Calculated properties

PET-OMAD-S+D3(BJ) (machine-learned potential) run on CuI (P4/nmm), -1% uniaxial strain along [110] (remark: without LO-TO splitting) finished: ω_max(Γ) = 178 cm-1; vs lab value: unstrained CuI (F-43m): highest zone-centre phonon 126 cm⁻¹ (300 K, inelastic neutron scattering)
GGA-PBE run on hexagonal ZnTe (P63mc, no. 186), +2.4% equibiaxial strain in (0001), other strain components zero (remark: without LO-TO splitting) finished: ω_max(Γ) = 160 cm-1; vs lab value: unstrained ZnTe (zinc blende, F-43m): highest zone-centre phonon 177 cm⁻¹ (single crystal, 300 K, off-resonance Raman)
GGA-PBE run on CoCO3 (R-3c), +1.5% uniaxial strain along [0001] (remark: without LO-TO splitting) finished: ω_max(Γ) = 1335 cm-1
AM05 run on CsCl-type SiRu, (001)-plane biaxial strain: +0.8% (remark: without LO-TO splitting) finished: ω_max(Γ) = 240 cm-1